γ-Ti3O5 (C2/c), Si substituting for O (site 1 of 3), 1 in 20 / BEEF-vdW (remark: doubtful: it includes the strain energy of another functional's geometry) / substitution energy 7.8 eV
Hf4Co7Ge3Si3 (R3m), neutral Hf vacancy (12-fold site), 34-atom cell, from the pure elements / HSE06 (remark: doubtful: it includes the strain energy of another functional's geometry) / formation energy 3.4 eV
NiTi (Pnma) / PET-OMat-S (machine-learned potential) / volume 14 Å³ per atom; vs expt.: NiTi (P21/m): volume 13.70 Å³/atom (diffraction)
ZrRhAu (I4mm) / HISS / density of states within about 0.2 eV of the Fermi level 0.344 states/eV per atom / mean Fermi velocity 3.207 10⁵ m/s
CrMoF6 (R-3), neutral missing Mo atom (VMo), 32-atom cell / GAM / calculated gap between filled and empty levels 0.000 eV
In2Ga5As6Sb (R3m) / HSE06 / calculated widest gap near the Fermi level 0.290 eV / calculated gap between filled and empty levels 0.290 eV
NaSr2TlCl6 (R3) / PBEsol / calculated widest gap near the Fermi level 4.315 eV / calculated gap between filled and empty levels 4.315 eV
ordered InGaS2.5Se0.5 (100) surface (C2), 9.3 Å film / HSE06 (remark: doubtful: the cells may differ in a second way, such as a distortion that only some of them made, so their differences needn't come from the stated change) / electron affinity 4.2 eV
NbFeB4 (P6/mmm), Cr-for-Fe substitution (CrFe), 1 in 4 / r2SCAN (remark: doubtful: it relaxed to a cell whose proportions differ from the given one's by over 8%) / substitution energy -1.9 eV
Ba4GaTaO8 (Cmmm) / PBEsol / calculated widest gap near the Fermi level 3.350 eV / calculated gap between filled and empty levels 3.350 eV
ordered GeTe0.75S0.25Se (P1) / PET-MAD-S 1.6+D3(BJ) (machine-learned potential) / bulk modulus 16 GPa
A15 Nb3Ge (Pm-3n), Au substituting for Nb, 1 in 24 / r²SCAN+rVV10 / density of states within about 0.4 eV of the Fermi level 0.814 states/eV per atom
TaCo4Ag (F-43m), neutral Ag-on-Co antisite (AgCo), 24-atom cell / PBEsol / mean outward shift of the defect site's first shell of neighbours 0.089 Å / largest shift of a host atom 0.126 Å
Rb2PdO2 (010) surface (Immm), 9.2 Å film / PBEsol / surface energy 0.9 J/m²
SrNi2Si2 (101) surface (I4/mmm), 3.7 Å film / PBEsol / work function 4.6 eV
CaHfIr (P4/nmm) / PBEsol / formation energy -0.6 eV per atom